{"compound": "La3Pt4", "space_group": "R-3, #148", "system": "yttrium substituting for lanthanum, 1 in 12", "method": "DFT-HSE06", "remark": "doubtful: it includes the strain energy of another functional's geometry", "ΔE_sub [eV]": -0.1}
{"compound": "Bi3Te4", "system": "isolated sheet", "method": "MS1", "work function φ [eV]": 4.4}
{"compound": "LaInPo2", "space_group": "Amm2, #38", "system": "(110) face, 9.7 Å film", "method": "vdW-DF", "calculated min. direct gap [eV]": 0.591}
{"compound": "Sn4Ge5Si7", "space_group": "Cm, #8", "method": "DFT-PBEsol", "electronic DOS in a window of about ±0.4 eV centered on the Fermi energy [states/eV per atom]": 0.087}
{"compound": "Ir8In", "space_group": "I4/mmm, #139", "system": "cobalt substituting for iridium (next to 2 In and 10 Ir), 1 in 24", "method": "PBEsol+DMFT", "largest long-lived d-shell local moment in the paramagnetic state [Bohr magnetons]": 0.735, "maximum instantaneous local moment of a d shell [Bohr magnetons]": 1.629}
{"compound": "Y2TeSe2", "space_group": "C2/m, #12", "method": "DFT-r2SCAN", "CBM effective mass [m₀]": 0.38}
{"compound": "Cd5HgO6", "space_group": "C2/m, #12", "system": "(010) face, 15.0 Å film", "method": "DFT-HSE06", "remark": "doubtful: it includes the strain energy of another functional's geometry", "surface energy per unit area [J/m²]": 1.4}
{"compound": "yavapaiite-type BaZrP2O8", "system": "sulfur substituting for oxygen (site 2 of 3), 1 in 32", "method": "DFT (LDA)", "remark": "doubtful: it includes the strain energy of another functional's geometry", "ΔE_sub [eV]": 3.0}
{"compound": "AuAlS2", "space_group": "C2/c, #15", "system": "mercury substituting for aluminum, 25% Hg", "method": "DFT-HSE06", "calculated largest energy gap near the Fermi level [eV]": 1.157, "calculated HOMO-LUMO gap [eV]": 0.000}
{"compound": "A15 V3Pd", "space_group": "Pm-3n, #223", "method": "DFT-PBEsol", "cell length a [Å]": 4.750, "observed": "a = 4.816 Å (diffraction)"}
{"compound": "Ga6AlBN4As4", "space_group": "P1, #1", "method": "DFT-PBEsol", "remark": "doubtful: it relaxed to a cell whose proportions differ from the given one's by over 8%", "mixing enthalpy with respect to Cm Ga3BN2As2 and Cm Ga3AlN2As2 [meV/atom]": 5.661}
{"compound": "Cd4HgS3Te2", "space_group": "Cm, #8", "system": "arsenic substituting for tellurium (next to 2 Cd and 2 Hg), 1 in 6", "method": "DFT-PBEsol", "remark": "doubtful", "ΔE_sub [eV]": 1.0}